Calculated properties

When nickel metaborate (NiB2O4) (C2/c) is calculated with DFT-r2SCAN, the B0 is 215 GPa.
We ran DFT-r2SCAN on TlAl(CO3)2 (R-3) and found that its B0 is 72 GPa.
We ran r2SCAN+rVV10 on the Ag2SnTeS2(110) surface (Cmc2_1) (remark: perhaps lowered by a distortion) and found that its surface formation energy is 0.38 J/m^2.
When Ti3CS (Cmcm) is calculated with the RPA on the bulk modulus (on r2SCAN's orbitals), the B0 (RPA) is 167 GPa.
When Co5Al6 (P-3m1) is calculated with DFT-r2SCAN, the net spin moment is 0.00 μ_B/atom.
In experiments on TaB (Cmcm), the work function is 2.89 eV. We ran DFT-PBEsol on the CrB-type tantalum monoboride(150) surface and found that its work function φ is 4.66 eV.
We ran r2SCAN+rVV10 on (BrOF2)(PF6) (Pna2_1) and found that its B0 is 16 GPa.
In the lab, Li2WO4 (C2/c) shows a volume of 10.36 Å³/atom (diffraction). When lithium tungstate-IV (C2/c) is calculated with DFT-r2SCAN, the atomic volume is 10.3 Å^3/atom.
We ran DFT-r2SCAN on Cs2MoCl6 (I4/mmm) and found that its tensile strain at maximum stress is 5 % and its theoretical tensile strength along a cube axis is 0.711 GPa.
We ran DFT-r2SCAN on Th6Mn23-type Lu6Fe23 (Fm-3m) and found that its atomic volume is 14.7 Å^3/atom.
In the lab, FeO(OH) (Cmc21) shows a formation enthalpy of -549.6 kJ/mol (at 298 K, by acid-solution calorimetry). We ran r2SCAN+U+rVV10 on gamma-ferric oxyhydroxide (Cmc2_1) and found that its formation energy is -1.46 eV atom⁻¹.
We ran DFT-r2SCAN on Ta5NiRu6 (Immm) and found that its rigidity modulus is 78 GPa and its E is 213 GPa.
When the YMn2GeC(100) surface (Cmcm) is calculated with DFT-r2SCAN, the surface formation energy is 1.82 J/m^2.
We ran AFQMC on cohesion (against r2SCAN) on KSbO2 (C2/c) and found that its AFQMC correction to the cohesive energy is 0.02 eV atom⁻¹.
When Cu2MgSnTe4 (I-42m) is calculated with r2SCAN+rVV10, the atomic volume is 29.6 Å^3/atom.
When CaCoN (P4_2/mmc) is calculated with DFT-r2SCAN, the largest atomic magnetic moment is 1.40 Bohr magnetons, the saturation magnetisation μ_0M_s is 0.00 T and the energy gain of the FM state over the most stable alternative spin configuration is -241 meV per magnetic atom.
As measured, Hg3S2Cl2 (I213) has an optical gap of 3.2 eV and a band gap of 2.56 eV (indirect). We ran DFT-HSE06 on α-Hg3S2Cl2 (I213) and found that its calculated smallest direct gap is 3.15 eV and its calculated band gap with SOC is 3.12 eV.
When Fe13Ti7O30 (P1) is calculated with DFT-r2SCAN, the formation energy is -2.29 eV atom⁻¹.
When SrLaNiRuO6 (Pc) is calculated with DFT-HSE06, the calculated smallest direct gap is 2.67 eV.
We ran r2SCAN+DMFT at 600 K with a fixed double counting on Ti3Cu2O (P4132) and found that its relative DMFT spectral weight of the magnetic ions at the poorer gap edge (taken as 0 for no gap or a gap set by a wide band) is 0.00 %.
When TaCo2B (P21/c) is calculated with DFT-r2SCAN, the rigidity modulus is 166 GPa and the E is 412 GPa.
We ran the RPA on the volume (on r2SCAN's orbitals) on RbBiS2 (R-3m) and found that its RPA atomic volume is 28.08 Å^3/atom.
When SrNiN (Pnma) is calculated with DFT-r2SCAN, the rigidity modulus is 37 GPa and the E is 96 GPa.
We ran r2SCAN+U on NiVF6 (R-3) and found that its net spin moment is 0.00 μ_B/atom.
When CrTi2O5 (P-1) is calculated with r2SCAN+U, the stabilization energy of the best altermagnetic state over the best non-altermagnetic state is -55.2 meV per magnetic atom.
When Y2Ru (P21/m) (no spin) is calculated with DFT-r2SCAN, the calculated density is 6.38 g/cc, the cohesive energy (E_coh) is 5.13 eV atom⁻¹ and the N(EF) is 0.444 per eV per atom.
We ran r2SCAN+rVV10 on ordered K0.2Na0.8Cl (C2/m) and found that its atomic volume is 23.3 Å^3/atom.
We ran DFT-r2SCAN on Ti4CoSb2 (I4/mcm) and found that its rigidity modulus is 64 GPa and its E is 157 GPa.
When the SrCa(CO3)2(102) surface (Pmc2_1) is calculated with r2SCAN+rVV10, the surface formation energy is 0.69 J/m^2.
When the (101) surface of LaPS (Pnma) is calculated with DFT-r2SCAN, the surface formation energy is 0.60 J/m^2.
We ran DFT-r2SCAN on ZnIn2GeN4 (I-42m) and found that its atomic volume is 13.4 Å^3/atom.
In the lab, LaAuSb2 (P4/nmm) shows a band gap of 0 eV (a metal, no gap). We ran r2SCAN+rVV10 on LaAuSb2 (P4/nmm) (no spin) and found that its calculated energy band gap is 0.00 eV.